Calculated properties

When triclinic C24H16Cl2CuN2O4 (P-1) is calculated with HSE06 hybrid DFT, the theoretical smallest direct gap is 3.25 eV.

We ran r²SCAN+rVV10 on monoclinic Ba4BiAsBr2 (P2/m) and found that its theoretical smallest direct gap is 0.92 eV and its theoretical band-gap energy (incl. SOC) is 0.63 eV.

We ran HSE06 hybrid DFT on tetragonal lanthanum phosphate (I4_1/a) and found that its theoretical smallest direct gap is 6.98 eV and its theoretical band-gap energy (incl. SOC) is 6.87 eV. Experiment gives LaPO4 (P21/c) a band gap of 8.7 eV and an optical gap of 8.0 eV (host exciton creation energy near 10 K).

We ran HSE06 hybrid DFT on tetragonal CePaTi2O8 (I-4) and found that its theoretical smallest direct gap is 1.73 eV.

We ran HSE06 hybrid DFT on monoclinic Sr3MoO6 (P2_1/c) and found that its theoretical smallest direct gap is 3.89 eV and its theoretical band-gap energy (incl. SOC) is 3.69 eV.

When K2OsCl4F2 (I4/mmm) is calculated with HSE06 hybrid DFT, the theoretical smallest direct gap is 2.27 eV.

We ran r²SCAN+rVV10 on C22H20N2O18U2 (P-1) and found that its theoretical smallest direct gap is 2.27 eV and its theoretical band-gap energy (incl. SOC) is 2.07 eV.

When MnCr2F8 (I-42m) is calculated with HSE06 hybrid DFT, the theoretical smallest direct gap is 4.54 eV.

When rhombohedral CsNa2CeI6 (R3) is calculated with HSE06 hybrid DFT, the theoretical smallest direct gap is 4.19 eV.

We ran HSE06 hybrid DFT on monoclinic IrSeI (C2/m) and found that its theoretical smallest direct gap is 1.68 eV, its theoretical band-gap energy (incl. SOC) is 1.54 eV and its theoretical min. direct gap (incl. SOC) is 1.60 eV.

We ran r2SCAN meta-GGA on monoclinic SrNdAgS3 (C2/m) (remark: 4f levels left out) and found that its theoretical smallest direct gap is 1.17 eV.

When triclinic Hg3Sb2Br2 (P-1) is calculated with HSE06 hybrid DFT, the theoretical smallest direct gap is 1.25 eV, the theoretical band-gap energy (incl. SOC) is 0.42 eV and the theoretical min. direct gap (incl. SOC) is 1.24 eV.